We ran GFN1-xTB (tight binding) on rhombohedral SiGe (R-3m) and found that its cell volume per atom is 23.0 Å³/atom.
We ran LDA on cubic Ti3Ge (Pm-3n) and found that its cell volume per atom is 15.0 Å³/atom.
When triclinic GaPSSe3 (P1) is calculated with PBEsol, the cell volume per atom is 24.6 Å³/atom.
We ran rev-vdW-DF2 on Cu6Zn2N (Fm-3m) and found that its cell volume per atom is 11.9 Å³/atom.
When rhombohedral CsTaO3 (R-3) is calculated with HSE06, the cell volume per atom is 18.9 Å³/atom.
We ran BEEF-vdW on monoclinic Sc2InN3 (C2/m) and found that its cell volume per atom is 12.1 Å³/atom.
Experiment gives unstrained Cu (Fm-3m) a volume of 11.81 Å³/atom (diffraction). We ran optB86b-vdW on fcc Cu (uniaxially strained by -1% along [110]) and found that its cell volume per atom is 11.6 Å³/atom.
When orthorhombic Ta2ZrMoC4 (Pmmm) is calculated with PET-OMat-S (machine-learned potential), the cell volume per atom is 11.4 Å³/atom.